First-principles data

monoclinic Mg2N6Nb3Zr (space group C2/m, no. 12) was studied in r²SCAN, where its calculated density equals 6.48 g/cc. monoclinic Ru2Sc4Sn5 (space group P2/m, no. 10) was studied in r²SCAN (remark: metallic, and in good metals electrons carry most of the heat), where its B/G equals 1.84, its longitudinal wave velocity equals 4.53 km/s, its shear sound velocity equals 2.55 km/s, its average speed of sound equals 2.83 km/s, its Debye characteristic temperature equals 304 K and its κ_L,min equals 0.70 W/(m·K). tetragonal AlMnNi6 (space group P4/mmm, no. 123) was studied in r²SCAN, where its real part of the dielectric constant at a wavelength of 633 nm equals -0.65 and its ε_2 at 633 nm equals 33. Within r²SCAN, hexagonal NNb5Si3 (space group P63/mcm, no. 193) is found to have a reflectivity at 450 nm of 46 %, a reflectivity at 550 nm of 54 %, a reflectivity at 633 nm of 56 % and a reflectivity at 650 nm of 56 %. CaMgAg4Zn2 (space group R-3m) was studied in r²SCAN, where its formation energy equals -0.1 eV/atom. PbGeSbO6 (space group P-31c) was studied in r²SCAN, where its DOS(E_F) (with SOC) equals 0.24 per eV per atom. Within r²SCAN, Sc3MgC (space group P63/mmc) is found to have a μ_0M of 0.12 T and a spin polarization P at the Fermi energy of -60 %. Within r²SCAN, tetragonal Al2IrRh (space group P4/mmm, no. 123) is found to have a real part of the dielectric constant at a wavelength of 633 nm of 1.2 and an ε_2 at 633 nm of 15. tetragonal AlLaPt2Si (space group P4/nmm, no. 129) was studied in r²SCAN, where its atomic volume equals 19 Å³ per atom. Within r²SCAN, Ra2ScTaO6 (space group Fm-3m) is found to have a shortest Ta–O distance of 2.01 Å, a shortest Sc–O distance of 2.15 Å and a shortest Ra–O distance of 2.95 Å. Within r²SCAN shifted to the HSE06 gap, ZnP2N4 (space group R-3) is found to have a refractive index at 589 nm (E ⊥ c) of 2.05 and a refractive index n_c at 589 nm of 2.08. Within r²SCAN, Mg3Ga2Sn2 (space group C2/m) is found to have an average interband ε₂ between 800 and 2500 nm of 23. monoclinic NiSe2Ta (space group P21/c, no. 14) was studied in r²SCAN+rVV10, where its shortest Ni–Se distance equals 2.37 Å and its shortest Ta–Se distance equals 2.58 Å. Within r²SCAN, tetragonal MgNi3Zn2 (space group P4/mmm, no. 123) is found to have an orbital-resolved DOS at E_F for Ni 3d (eV⁻¹ per Ni atom) of 0.31 and an orbital-resolved DOS at E_F for Zn 3d (eV⁻¹ per Zn atom) of 0.010. TiVMoRh (space group F-43m) was studied in r²SCAN, where its per-atom electron population of the occupied Rh(4d) states equals 8.2 and its DOS-weighted average of E − E_F over occupied Rh 4d states equals -3.79 eV. tetragonal GaIr2Zn2 (space group P4/mbm, no. 127) was studied in r²SCAN, where its Ga NQCC (absolute value) equals 84.6 MHz and its highest nuclear quadrupole resonance frequency of gallium equals 42.3 MHz. monoclinic ordered TiPtGe0.5Si0.5 (space group Pm, no. 6) was studied in r²SCAN with spin–orbit coupling, where its spin splitting of the valence band equals 0.00 meV and its spin-orbit-induced spin splitting in the conduction band equals 0.00 meV. tetragonal CaZn4 (space group I4/mmm, no. 139) was studied in r²SCAN, where its plasma frequency equals 6.29 eV, its RMS Fermi velocity equals 9.60 ×10⁵ m/s, its ρ_0 × λ equals 12.5 ×10⁻¹⁶ Ω m², its smallest principal plasma frequency equals 6.26 eV, its maximum plasma frequency equals 6.35 eV and its figure of merit ρλ along the optimal transport axis equals 12.0 ×10⁻¹⁶ Ω m². BaMgIn6 (space group P4/mmm) was studied in r²SCAN, where its worst-axis resistivity scaling figure of merit ρ_0 × λ equals 37.3 ×10⁻¹⁶ Ω m². rhombohedral Fe2Ni3O24P6Sb (space group R3, no. 146) was studied in r²SCAN+U, where its antimony electric field gradient (V_zz) equals 0.03 ×10²¹ V/m². Within r²SCAN+U, monoclinic cobalt(III) phosphate (space group Pc, no. 7) is found to have a net magnetization of 0.0 μB/atom. Within r²SCAN, tetragonal Al4GaPt3Y2 (space group P-4m2, no. 115) is found to have a per-atom electron population of the occupied Y(4d) states of 2.0, a DOS-weighted average of E − E_F over occupied Y 4d states of -2.44 eV, a per-atom electron population of the occupied Pt(5d) states of 9.0, a DOS-weighted average of E − E_F over occupied Pt 5d states of -3.93 eV, a per-atom electron population of the occupied Ga(4s) states of 1.0 and a DOS-weighted average of E − E_F over occupied Ga 4s states of -7.25 eV. orthorhombic AgIn3Sr (space group Cmcm, no. 63) was studied in r²SCAN, where its formation energy equals -0.4 eV/atom. Within r²SCAN with spin–orbit coupling, tetragonal CsLiS2Zn (space group I-4m2, no. 119) is found to have a VB split-off energy of 0.10 eV, a spin splitting of the valence band of 0.00 meV and a spin-orbit-induced spin splitting in the conduction band of 0.00 meV. Within r²SCAN+rVV10, RbV2PS10 (space group Pc) is found to have a rubidium electric field gradient (V_zz) of 3.84 ×10²¹ V/m², an asymmetry parameter of the electric field gradient at Rb of 0.44, a Rb NQCC (absolute value) of 12.4 MHz, a highest nuclear quadrupole resonance frequency of rubidium of 6.39 MHz, a phosphorus electric field gradient (V_zz) of 2.55 ×10²¹ V/m² and an asymmetry parameter of the electric field gradient at P of 0.98. Within r²SCAN, Ca3(AsO4)2 (space group C2/m) is found to have a slope of E_g versus pressure of 44.0 meV/GPa, a calculated band gap volume deformation potential of -4.40 eV, a calculated a_V (lowest direct gap) of -4.27 eV and a K of 99.9 GPa. tetragonal FeGa2MgRh4 (space group P4/mmm, no. 123) was studied in r²SCAN, where its rhodium electric field gradient (V_zz) equals 0.82 ×10²¹ V/m² and its asymmetry parameter of the electric field gradient at Rh equals 0.00. Within r²SCAN+rVV10, trigonal BiSeSn (space group P3m1, no. 156) is found to have an electron DOS mass m_de of 0.55 m_e, a N_C (300 K) of 1e+19 cm⁻³, an energy separation between the two lowest conduction bands of 0.89 eV, a valence-band hole effective mass of 0.23 m_e, a hole density-of-states effective mass of 1.5 m_e and a 300 K effective density of valence-band states N_V of 4.8e+19 cm⁻³. Within r²SCAN+rVV10, monoclinic PtS4Sn (space group P2/m, no. 10) is found to have a shear modulus G of 27.6 GPa, a Young's modulus of 68.1 GPa, a Poisson ratio (ν) of 0.23, a calculated density of 5.85 g/cc, a K of 26.9 GPa and a universal anisotropy index A^U of 6.2. AgBSe2 (space group Cm) was studied in r²SCAN+rVV10, where its electron DOS mass m_de equals 0.42 m_e, its N_C (300 K) equals 6.9e+18 cm⁻³, its energy separation between the two lowest conduction bands equals 0.98 eV, its valence-band hole effective mass equals 0.47 m_e, its hole density-of-states effective mass equals 0.86 m_e and its 300 K effective density of valence-band states N_V equals 2e+19 cm⁻³. When Cu2ZnSnS4 (I-4) is measured, the Debye temperature is 294 K (polycrystal, calorimetric, relaxation calorimetry). stannite-type copper zinc tin sulfide was studied in r²SCAN, where its B/G equals 2.43, its longitudinal wave velocity equals 5.10 km/s, its shear sound velocity equals 2.63 km/s, its average speed of sound equals 2.95 km/s, its Debye characteristic temperature equals 324 K and its κ_L,min equals 0.79 W/(m·K). orthorhombic CeGeIr (space group Pnma, no. 62) was studied in r²SCAN (remark: metallic, and in good metals electrons carry most of the heat), where its B/G equals 3.15, its longitudinal wave velocity equals 3.95 km/s, its shear sound velocity equals 1.87 km/s, its average speed of sound equals 2.10 km/s, its Debye characteristic temperature equals 232 K and its κ_L,min equals 0.59 W/(m·K).